First-principles data

ScCd3 (P63/mmc, no. 194), neutral Cd-on-Sc antisite defect, cell size N_atoms = 24 by PBE -> DOS within ~0.4 eV of E_F 0.560 states/eV per atom
Ca3PI3 (I4132, no. 214) by PBEsol -> enthalpy of formation -1.67 eV/atom
TiSSe (P3m1, no. 156), nanosheet, 2 monolayers by PBE+D3(BJ) (remark: doubtful) -> work function Φ 5.40 eV
wurtzite CdS (P63mc, no. 186), (10-10) surface plane, 10.9 Å thick by HSE06@PBE -> theoretical smallest direct gap 2.273 eV [lab value: bulk CdS (P63mc): band gap = 2.4 eV (295 K)]
alpha-Zr (P63/mmc) by PET-OMat-S (machine-learned potential) -> average volume per atom 23.4 Å³ per atom [lab value: volume = 23.28 Å³/atom (diffraction)]
orthorhombic CrB by PBE -> DOS within ~0.2 eV of E_F 0.689 states/eV per atom, average Fermi velocity 3.308 10⁵ m/s
CuZnO2, (110)-cut slab, ~8 Å thick ({110} of the parent tetragonal lattice) by r2SCAN -> VBM depth below vacuum 4.69 eV
InS (P-6m2, no. 187), nanosheet, 1 monolayer by PBE+D3(BJ) -> electron affinity 4.50 eV
ordered Al0.25Ga0.75P (P-42m, no. 111), P-site As, +2.4% biaxial strain in the (001) plane, 1/16 doping by PBEsol -> lattice constant a 5.576 Å, lattice constant c 5.349 Å, average distance from the impurity site to the 4 nearest atoms 2.447 Å, change in cell volume per atom 0.443 %
ordered In0.8Al0.2Sb0.4As0.6 (C2, no. 5) by PBE0 (remark: doubtful: it includes the strain energy of another functional's geometry) -> E_mix (ref. In4AlSb5 and In4AlAs5, both I-4) 14.82 meV atom⁻¹
Ta2CS (R-3m, no. 166), (11-20) surface plane, 11.3 Å thick by r2SCAN -> work function Φ 3.96 eV
In2CTe (R3m, no. 160), (11-20) surface plane, 5.9 Å thick by PBEsol -> electron affinity 4.33 eV
CuPt-ordered Ga2PAs (R3m) by PBE -> average volume per atom 22.2 Å³ per atom
ordered In0.75Ga0.25S (Cm, no. 8) by PBE+D3(BJ) -> average volume per atom 25.0 Å³ per atom
Ag2Se (P212121, no. 19), (1 0 0) surface plane, 9.0 Å thick by PBEsol -> electron affinity 4.25 eV
ordered PbHf0.5Ti0.5O3 (Pm, no. 6), neutral O vacancy (next to 2 Ti), cell size N_atoms = 30 by PBE -> avg. 1NN radial relaxation around the defect (+ outward, − inward) 0.209 Å, maximum atomic displacement in the host lattice 0.255 Å
NaMnP (P4/nmm) by LDA (remark: doubtful: it includes the strain energy of another functional's geometry) -> enthalpy of formation -0.45 eV/atom
BN (P-6m2) by rev-vdW-DF2 -> lattice constant a 2.511 Å, lattice constant c 6.478 Å, theoretical density 2.331 g/cm³, nearest-neighbor distance averaged over all atoms 1.449 Å, mean layer spacing 3.239 Å [lab value: a = 2.504, c = 6.661 Å (α, hexagonal); BN (phase not stated): density = 2.3 g/cm³ (ceramic, 298 K)]
Zr3CN2 (P-3m1, no. 164), (10-10) surface plane, 5.6 Å thick by RPBE (remark: doubtful: it includes the strain energy of another functional's geometry) -> surface energy γ 2.46 J m-2
InGaNAs (R3m, no. 160) by PBE -> lattice constant a 3.713 Å, lattice constant c 19.84 Å, theoretical density 5.751 g/cm³, nearest-neighbor distance averaged over all atoms 2.274 Å, minimum interatomic distance 2.183 Å
ordered Mg0.5Zn0.5S0.5Se0.5 (P3m1, no. 156) by HSE06 -> theoretical maximum bandgap in the neighbourhood of the Fermi energy 2.747 eV, theoretical E_gap (HOMO-LUMO) 2.747 eV
ScYO3 (C2/m, no. 12), neutral Y vacancy, 30-atom supercell, elemental reference states by MACE-MPA-0 (machine-learned potential) -> defect formation energy 11.83 eV
LaAlO3 (I4/mcm, no. 140), (1 0 0) surface plane, 8.1 Å thick by PBE+D3(BJ) (remark: doubtful: it includes the strain energy of another functional's geometry) -> surface energy γ 1.62 J m-2
Ge2N2O (Imm2, no. 44), (1 1 0) surface plane, 11.8 Å thick by HSE06 -> VBM depth below vacuum 7.70 eV
InAl4GaN6 (Cm, no. 8) by PBEsol -> static ε_r 9.7
ordered Hf0.5Zr0.5 (R-3m, no. 166), (10-10) surface plane, 6.3 Å thick by PW91 -> DOS within ~0.2 eV of E_F 1.253 states/eV per atom
GaS (P-6m2, no. 187), nanosheet, 1 monolayer by PBE+D3(BJ) -> VBM depth below vacuum 6.26 eV [lab value: GaS (P63/mmc): ionisation energy = 6.5 eV (ultraviolet photoemission in ultrahigh vacuum)]
ordered Cd0.5Mg0.5S0.75Te0.25 (Pm, no. 6) by PET-MAD-S 1.6 (machine-learned potential) -> Hill-averaged shear modulus G_H 16.54 GPa, aggregate Young's modulus Y (VRH) 44.84 GPa, ω_max(Γ) of the simulation cell 363.2 1/cm, polycrystalline Poisson's ratio ν (Hill average) 0.356, isotropic aggregate V_P 4.342 km s⁻¹, transverse sound velocity v_t of the polycrystalline aggregate 2.055 km s⁻¹
Ti2NbCN2 (P-3m1, no. 164) by PBE -> lattice constant a 3.055 Å, lattice constant c 7.562 Å, theoretical density 6.213 g/cm³, nearest-neighbor distance averaged over all atoms 2.159 Å, minimum interatomic distance 2.150 Å
B20 CoGe, (0 0 1) surface plane, 9.3 Å thick by r2SCAN -> surface energy γ 1.41 J m-2
SrCaNbTiO6 (Pmmm, no. 47) by PBEsol (remark: doubtful: the cell and its end members may not have kept one structure) -> E_mix (ref. Sr2NbTiO6 and Ca2NbTiO6, both P4/mmm) 1.042 meV atom⁻¹
zinc blende GaAs, (1 1 0) surface plane, 22.0 Å thick by PBE (remark: doubtful: it includes the strain energy of another functional's geometry) -> surface energy γ 0.60 J m-2 [lab value: surface energy = 0.76 J/m² ((110) face, fracture surface energy)]